Simulation summary

## Na4SnS4 (space group P-421c)
DFT (r2SCAN) results
electronic permittivity: 3.81
ionic permittivity: 4.06
refractive index: 1.95
birefringence: 0.027
reflectance below the gap: 0.104
electronic polarisability: 24.6 Å³ per formula unit

## CsErZnSe3 (space group Cmcm)
r2SCAN and r2SCAN+rVV10 results
electronic permittivity: 5.06
ionic permittivity: 5.28
refractive index: 2.25
birefringence: 0.303
reflectance below the gap: 0.148
electronic polarisability: 24.0 Å³ per formula unit

## Sr2CaMoO6 (space group Pmmn)
DFT (r2SCAN) results
remark: has imaginary modes
electronic permittivity: 4.19
refractive index: 2.05
birefringence: 0.063
reflectance below the gap: 0.118
electronic polarisability: 17.5 Å³ per formula unit
highest polar longitudinal frequency: 846 cm-1

## In2GaAlS6 (space group C2/c)
DFT (r2SCAN) results
electronic permittivity: 5.71
ionic permittivity: 5.46
refractive index: 2.39
birefringence: 0.063
reflectance below the gap: 0.168
electronic polarisability: 33.7 Å³ per formula unit

## PrBi2O4Br (space group P4/mmm)
DFT (r2SCAN) results
electronic permittivity: 5.48
ionic permittivity: 25.1
refractive index: 2.34
birefringence: 0.199
reflectance below the gap: 0.161
electronic polarisability: 21.0 Å³ per formula unit

## RhSeF (space group P3m1)
r2SCAN and r2SCAN+rVV10 results
electronic permittivity: 9.36
ionic permittivity: 6.00
refractive index: 3.06
birefringence: 1.265
reflectance below the gap: 0.257
electronic polarisability: 8.47 Å³ per formula unit

## LaAl(BO3)2 (space group R-3)
hybrid DFT (HSE06) results
electronic permittivity: 3.14
refractive index: 1.77
birefringence: 0.077
reflectance below the gap: 0.078
electronic polarisability: 10.5 Å³ per formula unit

## Ga2SnGeS6 (space group Fdd2)
hybrid DFT (HSE06) results
electronic permittivity: 5.86
refractive index: 2.42
birefringence: 0.244
reflectance below the gap: 0.172
electronic polarisability: 34.9 Å³ per formula unit

## Sr3ZnPdO6 (space group R-3c)
hybrid DFT (HSE06) results
electronic permittivity: 4.33
refractive index: 2.08
birefringence: 0.149
reflectance below the gap: 0.123
electronic polarisability: 18.6 Å³ per formula unit

## Ba3Y4O9 (space group R32)
DFT (r2SCAN) results
electronic permittivity: 3.90
refractive index: 1.98
birefringence: 0.023
reflectance below the gap: 0.107
electronic polarisability: 32.0 Å³ per formula unit
highest polar longitudinal frequency: 664 cm-1

## SrSnTeO6 (space group P312)
hybrid DFT (HSE06) results
electronic permittivity: 3.13
refractive index: 1.77
birefringence: 0.158
reflectance below the gap: 0.077
electronic polarisability: 13.0 Å³ per formula unit

## Rb2S5 (space group P212121)
r2SCAN and r2SCAN+rVV10 results
electronic permittivity: 3.94
ionic permittivity: 2.29
refractive index: 1.98
birefringence: 0.139
reflectance below the gap: 0.109
electronic polarisability: 23.0 Å³ per formula unit

## CuScS2 (space group C2/m)
hybrid DFT (HSE06) results
electronic permittivity: 7.49
refractive index: 2.74
birefringence: 0.094
reflectance below the gap: 0.216
electronic polarisability: 11.9 Å³ per formula unit

## TlBF4 (space group Pnma)
DFT (r2SCAN) results
electronic permittivity: 2.30
ionic permittivity: 6.84
refractive index: 1.52
birefringence: 0.005
reflectance below the gap: 0.042
electronic polarisability: 6.65 Å³ per formula unit

## Li2NbO3 (space group C2/m)
DFT (r2SCAN) results
electronic permittivity: 5.14
ionic permittivity: 16.3
refractive index: 2.27
birefringence: 0.737
reflectance below the gap: 0.150
electronic polarisability: 7.92 Å³ per formula unit

## Ag2HgI4 (space group P-42m)
hybrid DFT (HSE06) results
electronic permittivity: 4.82
refractive index: 2.20
birefringence: 0.022
reflectance below the gap: 0.140
electronic polarisability: 34.3 Å³ per formula unit

## β-InSe
r2SCAN and r2SCAN+rVV10 results
electronic permittivity: 7.08
ionic permittivity: 2.39
refractive index: 2.66
birefringence: 0.090
reflectance below the gap: 0.206
electronic polarisability: 9.45 Å³ per formula unit
observed: electronic permittivity 6.7 (β, in the basal plane, 298 K, Lorentz oscillator reflectance fit)

## Ba2LaCu5S6 (space group C2/m)
hybrid DFT (HSE06) results
electronic permittivity: 6.38
refractive index: 2.53
birefringence: 0.135
reflectance below the gap: 0.187
electronic polarisability: 44.8 Å³ per formula unit

## K3NiO2 (space group P42/mnm)
r2SCAN and HSE06 results
electronic permittivity: 3.02
refractive index: 1.74
birefringence: 0.043
reflectance below the gap: 0.073
electronic polarisability: 12.1 Å³ per formula unit
highest polar longitudinal frequency: 732 cm-1

## AgCuSc2O4 (space group P-6m2)
DFT (r2SCAN) results
electronic permittivity: 5.46
ionic permittivity: 6.89
refractive index: 2.34
birefringence: 0.128
reflectance below the gap: 0.161
electronic polarisability: 15.1 Å³ per formula unit

## Mn3O4 (space group I41/amd)
hybrid DFT (HSE06) results
electronic permittivity: 4.70
refractive index: 2.17
birefringence: 0.290
reflectance below the gap: 0.136
electronic polarisability: 10.4 Å³ per formula unit
observed: refractive index 2.46, size of the birefringence 0.31 (hausmannite, at 589 nm)

## LiScO2 (space group I41/amd)
DFT (r2SCAN) results
electronic permittivity: 3.94
ionic permittivity: 19.1
refractive index: 1.98
birefringence: 0.011
reflectance below the gap: 0.109
electronic polarisability: 4.79 Å³ per formula unit

## olivine Co2SiO4
r2SCAN+U and HSE06 results
electronic permittivity: 3.45
ionic permittivity: 4.63
refractive index: 1.86
birefringence: 0.054
reflectance below the gap: 0.090
electronic polarisability: 7.96 Å³ per formula unit
observed: Co2SiO4 (beta (modified spinel), Imma): refractive index 1.93 (at 589 nm, middle principal value)

## La3SbS6 (space group Cmc21)
r2SCAN and r2SCAN+rVV10 results
remark: has imaginary modes
electronic permittivity: 6.99
refractive index: 2.64
birefringence: 0.293
reflectance below the gap: 0.203
electronic polarisability: 43.1 Å³ per formula unit
highest polar longitudinal frequency: 340 cm-1

## Ba2MnTaO6 (space group I4/mmm)
hybrid DFT (HSE06) results
electronic permittivity: 4.72
refractive index: 2.17
birefringence: 0.147
reflectance below the gap: 0.136
electronic polarisability: 17.8 Å³ per formula unit

## La6Ge2RuS14 (space group P3)
DFT (r2SCAN) results
electronic permittivity: 6.82
ionic permittivity: 9.50
refractive index: 2.61
birefringence: 0.041
reflectance below the gap: 0.199
electronic polarisability: 85.1 Å³ per formula unit

## perovskite KZnF3 (space group Pm-3m)
DFT (r2SCAN) results
electronic permittivity: 2.27
ionic permittivity: 6.07
refractive index: 1.51
birefringence: 0.000
reflectance below the gap: 0.041
electronic polarisability: 4.71 Å³ per formula unit
observed: electronic permittivity 2.17 (single crystal, infrared reflectivity at room temperature), refractive index 1.53 (at 589 nm)

## MgGa2SnO6 (space group R3)
hybrid DFT (HSE06) results
electronic permittivity: 3.70
refractive index: 1.92
birefringence: 0.032
reflectance below the gap: 0.100
electronic polarisability: 11.8 Å³ per formula unit

## K3Gd(PO4)2 (space group P21/m)
r2SCAN and HSE06 results
electronic permittivity: 2.65
refractive index: 1.63
birefringence: 0.042
reflectance below the gap: 0.057
electronic polarisability: 16.7 Å³ per formula unit
highest polar longitudinal frequency: 1129 cm-1

## Cu4O(SeO3)3 (space group P-1)
r2SCAN and HSE06 results
electronic permittivity: 3.41
ionic permittivity: 2.95
refractive index: 1.85
birefringence: 0.073
reflectance below the gap: 0.088
electronic polarisability: 25.9 Å³ per formula unit

## SeS (space group P212121)
hybrid DFT (HSE06) results
electronic permittivity: 5.81
refractive index: 2.41
birefringence: 0.232
reflectance below the gap: 0.171
electronic polarisability: 7.70 Å³ per formula unit

## SrCuSbOSe2 (space group P21/m)
DFT (r2SCAN) results
electronic permittivity: 9.48
ionic permittivity: 34.0
refractive index: 3.08
birefringence: 1.072
reflectance below the gap: 0.260
electronic polarisability: 22.5 Å³ per formula unit